Formula; Symmetry; System; observed; Method; Volume [Å³ per atom]
SiP; R3̄m, No. 166; -2% biaxial strain in the (0001) plane; unstrained SiP (Cmc21): volume 20.64 Å³/atom (293 K, diffraction); rev-vdW-DF2; 19.8
Cr2Ru; Fd-3m; -; -; r2SCAN; 12.1